DFT-PBE run on La₂NP in R-3m, (0001) plane strained biaxially by +0.5% (remark: doubtful) finished: density of electronic states g(E) within roughly 0.2 eV on either side of the Fermi level = 0.096 states/eV per atom
DFT-PBEsol run on TiNb₃CN₃ in P4/mmm, (001) plane strained biaxially by -1% (remark: doubtful: the k-mesh, or the interpolation on it, may be too coarse) finished: density of electronic states g(E) within roughly 0.2 eV on either side of the Fermi level = 0.460 states/eV per atom
DFT-PBEsol run on MnRh in Pm-3m, (001) plane strained biaxially by +1% finished: density of electronic states g(E) within roughly 0.2 eV on either side of the Fermi level = 0.797 states/eV per atom, DOS spin polarization near EF = 76.74 %, largest local spin magnetic moment μ_spin = 3.397 Bohr magnetons, strain energy per atom = 2.096 meV per atom, average of the two in-plane principal stresses (tension taken as positive) = 2.487 GPa; vs observed: unstrained MnRh (tetragonal CuAu (L1_0) type, P4/mmm): ordered moment 2.3 μB (for Mn, 77 K, neutron diffraction)
DFT-PBE run on FeCoB₂ in Amm2, shear strain of +4.5% between the [001] and [100] directions finished: density of electronic states g(E) within roughly 0.2 eV on either side of the Fermi level = 0.618 states/eV per atom, average Fermi velocity = 2.115 10⁵ m/s, DOS spin polarization near EF = -31.89 %, largest local spin magnetic moment μ_spin = 1.006 Bohr magnetons, strain energy per atom = 9.281 meV per atom, shearing stress = 8.441 GPa
DFT-PBEsol run on Y (yttrium) in Im-3m, 6 GPa finished: density of electronic states g(E) within roughly 0.2 eV on either side of the Fermi level = 2.281 states/eV per atom, average Fermi velocity = 2.975 10⁵ m/s, H − H_hcp = 125.5 meV per atom
revPBE run on MnCo₃ in P4/mmm, (001) plane strained biaxially by -1% finished: density of electronic states g(E) within roughly 0.2 eV on either side of the Fermi level = 0.854 states/eV per atom, average Fermi velocity = 2.597 10⁵ m/s, DOS spin polarization near EF = -59.61 %, largest local spin magnetic moment μ_spin = 3.283 Bohr magnetons, strain energy per atom = 1.697 meV per atom, average of the two in-plane principal stresses (tension taken as positive) = -2.489 GPa; vs observed: unstrained Co0.75Mn0.25 (alloy, Fm-3m): ordered moment 0.6 μB (for Co, average moment)
DFT-r2SCAN run on Hf₄Zr₃Sn in Pmm2, under uniaxial strain of -1.5% in the [010] direction finished: density of electronic states g(E) within roughly 0.2 eV on either side of the Fermi level = 0.787 states/eV per atom
DFT-PBEsol run on IrPd2NiGe2 in P-4m2, +2.4% uniaxial strain along [100], other dimensions held finished: density of electronic states g(E) within roughly 0.2 eV on either side of the Fermi level = 0.382 states/eV per atom, strain energy per atom = 5.474 meV per atom, σ (uniaxial, tension positive) = 5.240 GPa
DFT-PBEsol run on TaNbN2 in P-6m2, +3% uniaxial strain along [11-20] finished: density of electronic states g(E) within roughly 0.2 eV on either side of the Fermi level = 0.076 states/eV per atom, strain energy per atom = 15.18 meV per atom, σ (uniaxial, tension positive) = 15.10 GPa
DFT-PBEsol run on NbC in P63/mmc finished: density of electronic states g(E) within roughly 0.2 eV on either side of the Fermi level = 0.508 states/eV per atom, average Fermi velocity = 4.136 10⁵ m/s
DFT-r2SCAN run on TaWCN in Pmm2, +3% uniaxial strain along [001] finished: density of electronic states g(E) within roughly 0.2 eV on either side of the Fermi level = 0.087 states/eV per atom
PBE+D3(BJ) run on In₂Ga₂N₃As in P3m1, 4 GPa (remark: doubtful: the k-mesh, or the interpolation on it, may be too coarse) finished: density of electronic states g(E) within roughly 0.2 eV on either side of the Fermi level = 0.221 states/eV per atom
DFT-PBEsol run on AuSn4 in Ccce, on the lattice of IrSn4 (remark: doubtful) finished: density of electronic states g(E) within roughly 0.2 eV on either side of the Fermi level = 0.393 states/eV per atom
DFT-PBE run on GdPt₃ in Pm-3m finished: density of electronic states g(E) within roughly 0.2 eV on either side of the Fermi level = 0.660 states/eV per atom, average Fermi velocity = 4.144 10⁵ m/s, DOS spin polarization near EF = -2.24 %, largest local spin magnetic moment μ_spin = 6.957 Bohr magnetons
DFT-PBE run on Ba₂NbSnO₆ in P4/mmm, (110) plane strained biaxially by +0.8% (remark: doubtful) finished: density of electronic states g(E) within roughly 0.2 eV on either side of the Fermi level = 0.120 states/eV per atom
DFT-PBEsol run on TiNbGe₄ in F222, -4.5% (001) biaxial strain, out-of-plane dimension fixed finished: density of electronic states g(E) within roughly 0.2 eV on either side of the Fermi level = 0.300 states/eV per atom, strain energy per atom = 68.52 meV per atom, average of the two in-plane principal stresses (tension taken as positive) = -17.01 GPa